HfTaMo2 (P4/mmm); PET-OMAD-S (machine-learned potential); C44 31.64 GPa; Poisson's ratio (Hill) 0.396; polycrystalline P-wave velocity 4.065 km/s; shear sound speed (polycrystalline) 1.685 km/s; Debye temperature derived from elastic moduli 220.7 K
beta-SrCN2; PET-OMAD-S (machine-learned potential); C44 5.05 GPa; Poisson's ratio (Hill) 0.390
ZnNb4C2S (P-6m2); SevenNet-0 (machine-learned potential); C44 50.14 GPa; Poisson's ratio (Hill) 0.345; polycrystalline P-wave velocity 5.459 km/s; shear sound speed (polycrystalline) 2.656 km/s; Debye temperature derived from elastic moduli 363.8 K
Rh3Ru (P4/mmm); PET-OMat-S (machine-learned potential); C44 187.4 GPa; Poisson's ratio (Hill) 0.250; polycrystalline P-wave velocity 6.191 km/s; shear sound speed (polycrystalline) 3.576 km/s; Debye temperature derived from elastic moduli 490.8 K; vs measured: Rh0.75Ru0.25 (alloy, Fm-3m): Debye temperature = 396.9 K (calorimetric, from 1.4 to 4.2 K data, low-temperature specific heat)
InWTiC (P-6m2); PET-OMAD-S (machine-learned potential); C44 90.34 GPa; Poisson's ratio (Hill) 0.273; polycrystalline P-wave velocity 5.103 km/s; shear sound speed (polycrystalline) 2.853 km/s; Debye temperature derived from elastic moduli 389.2 K
Al2SiS (I-42d); PET-OMAD-S (machine-learned potential); C44 40.88 GPa; Poisson's ratio (Hill) 0.290; polycrystalline P-wave velocity 7.028 km/s; shear sound speed (polycrystalline) 3.822 km/s; Debye temperature derived from elastic moduli 456.4 K
AgZrHf2 (P4/mmm); PET-MAD-S 1.6 (machine-learned potential); C44 76.40 GPa; Poisson's ratio (Hill) 0.314; polycrystalline P-wave velocity 3.779 km/s; shear sound speed (polycrystalline) 1.967 km/s; Debye temperature derived from elastic moduli 236.9 K
CoTi6Se2 (P-62m); MACE-MPA-0 (machine-learned potential); C44 72.83 GPa; Poisson's ratio (Hill) 0.316; polycrystalline P-wave velocity 5.879 km/s; shear sound speed (polycrystalline) 3.048 km/s; Debye temperature derived from elastic moduli 407.0 K
FeCu2SiS4 (I-42m); DFT-PBEsol (remark: not the ground state); C44 44.01 GPa; highest spin moment of any atom 3.021 μB; Poisson's ratio (Hill) 0.341; polycrystalline P-wave velocity 5.792 km/s; shear sound speed (polycrystalline) 2.843 km/s; Debye temperature derived from elastic moduli 368.0 K; vs measured: FeCu2SiS4 (Pmn21): ordered moment = 2.9 μB (for Fe, give or take 0.1, at 2 K, by neutron diffraction, on a powder)
Ga5CuO8 (F-43m); DFT-PBEsol; C44 76.69 GPa; highest spin moment of any atom 0.110 μB; Poisson's ratio (Hill) 0.339; polycrystalline P-wave velocity 6.543 km/s; shear sound speed (polycrystalline) 3.227 km/s; Debye temperature derived from elastic moduli 494.7 K
KRb2At3 (P-3m1); PET-MAD-S 1.6 (machine-learned potential); C44 6.81 GPa; Poisson's ratio (Hill) 0.377; polycrystalline P-wave velocity 1.691 km/s; shear sound speed (polycrystalline) 0.752 km/s; Debye temperature derived from elastic moduli 66.50 K
ordered Mg1.5Cd0.5Cu (P4/mmm); PET-OMAD-S (machine-learned potential); C44 52.00 GPa; Poisson's ratio (Hill) 0.292
Bi2PbSrLi2 (P-3m1); SevenNet-l3i5 (machine-learned potential); C44 6.74 GPa; Poisson's ratio (Hill) 0.378; polycrystalline P-wave velocity 2.008 km/s; shear sound speed (polycrystalline) 0.890 km/s; Debye temperature derived from elastic moduli 97.97 K
Ag2SrTe2 (I4/mmm); PET-OMAD-S+D3(BJ) (machine-learned potential); C44 22.05 GPa; Poisson's ratio (Hill) 0.311; polycrystalline P-wave velocity 3.619 km/s; shear sound speed (polycrystalline) 1.893 km/s; Debye temperature derived from elastic moduli 215.5 K
InGa3P2Sb2 (P3m1); PET-OMat-S (machine-learned potential); C44 26.32 GPa; Poisson's ratio (Hill) 0.257; estimated Vickers hardness (empirical correlation) 4.580 GPa; polycrystalline P-wave velocity 4.357 km/s; shear sound speed (polycrystalline) 2.493 km/s; Debye temperature derived from elastic moduli 275.7 K
Mn3Ti2Gd (P4/mmm); MACE-MPA-0 (machine-learned potential) (remark: not the ground state); C44 31.13 GPa; Poisson's ratio (Hill) 0.274; polycrystalline P-wave velocity 4.101 km/s; shear sound speed (polycrystalline) 2.288 km/s; Debye temperature derived from elastic moduli 300.9 K
ordered InSe0.5S0.5 (R3m); DFT-PBEsol; C44 17.36 GPa; Poisson's ratio (Hill) 0.306; polycrystalline P-wave velocity 3.468 km/s; shear sound speed (polycrystalline) 1.833 km/s; Debye temperature derived from elastic moduli 211.0 K
Al2CaP2 (R-3m); SevenNet-0 (machine-learned potential); C44 28.27 GPa; Poisson's ratio (Hill) 0.306; polycrystalline P-wave velocity 7.046 km/s; shear sound speed (polycrystalline) 3.722 km/s; Debye temperature derived from elastic moduli 444.7 K
Al4Cu2Ag (I4/mmm); MACE-MPA-0 (machine-learned potential); C44 46.90 GPa; Poisson's ratio (Hill) 0.422
Cd4BeSe5 (I-4); MACE-MPA-0 (machine-learned potential); C44 23.62 GPa; Poisson's ratio (Hill) 0.335; polycrystalline P-wave velocity 3.593 km/s; shear sound speed (polycrystalline) 1.792 km/s; Debye temperature derived from elastic moduli 199.6 K
SrMg2S3 (P-3m1); PET-OMAD-S (machine-learned potential); C44 45.35 GPa; Poisson's ratio (Hill) 0.239; polycrystalline P-wave velocity 6.164 km/s; shear sound speed (polycrystalline) 3.610 km/s; Debye temperature derived from elastic moduli 437.7 K
Cs2MgCdAs2 (P-4m2); PET-OMAD-S (machine-learned potential); C44 11.51 GPa; Poisson's ratio (Hill) 0.229; polycrystalline P-wave velocity 2.927 km/s; shear sound speed (polycrystalline) 1.736 km/s; Debye temperature derived from elastic moduli 184.0 K
BiIn2Au2Sb (R3m); SevenNet-l3i5 (machine-learned potential); C44 4.58 GPa; Poisson's ratio (Hill) 0.464; polycrystalline P-wave velocity 2.743 km/s; shear sound speed (polycrystalline) 0.713 km/s; Debye temperature derived from elastic moduli 81.06 K
ordered In0.2Al0.8Sb (I-4); MACE-MPA-0 (machine-learned potential); C44 30.56 GPa; Poisson's ratio (Hill) 0.299; estimated Vickers hardness (empirical correlation) 3.456 GPa; polycrystalline P-wave velocity 4.234 km/s; shear sound speed (polycrystalline) 2.266 km/s; Debye temperature derived from elastic moduli 239.9 K